DFT results

Within HSE06 hybrid DFT, Na2AgAuTe2 in Amm2 (remark: doubtful) is found to have a calculated electronic band gap of 0.2 eV.
In experiments on unstrained Hf3N4 (I-43d), the band gap is 2.05 eV (soft X-ray absorption and emission spectroscopy). cubic Hf3N4 in I-43d (-1.5% biaxial strain in the (110) plane) was studied in vdW-DF-cx, where its calculated electronic band gap equals 0.9 eV.
Within PBE0, MgCu2F12 in P-4m2 (at 0.5 GPa) is found to have a calculated electronic band gap of 2.3 eV.
Within HISS, TiSn$_{3}$SSe$_{7}$ in P3m1 is found to have a calculated electronic band gap of 1.1 eV.